Ga2CaAs2O7 (space group R32) was studied in HSE06, where its volume equals 15.4 Å³/atom.
ZnO (space group P63mc) (-0.5% biaxial strain in the (11-20) plane) was studied in r2SCAN, where its volume equals 11.7 Å³/atom.
Within PBEsol, HgBe3S3Se (space group P3m1) is found to have a volume of 17.4 Å³/atom.
GdKTe2 (space group R-3m) was studied in HSE06, where its volume equals 36.4 Å³/atom. In experiments on it, the volume is 35.66 Å³/atom (diffraction).
Within optPBE-vdW, SnZnPb2Se4 (space group P2/m) is found to have a volume of 27.2 Å³/atom.
ThCdNAs (space group R-3m) (-0.75% uniaxial strain along [11-20]) was studied in SevenNet-0+D3(BJ) (machine-learned potential), where its volume equals 20.4 Å³/atom.
Within PET-MAD-S 1.6 (machine-learned potential), HgBe4S5 (space group R3m) is found to have a volume of 16.3 Å³/atom.
Within r2SCAN, KTlO2 (space group P63/mmc) is found to have a volume of 15.7 Å³/atom.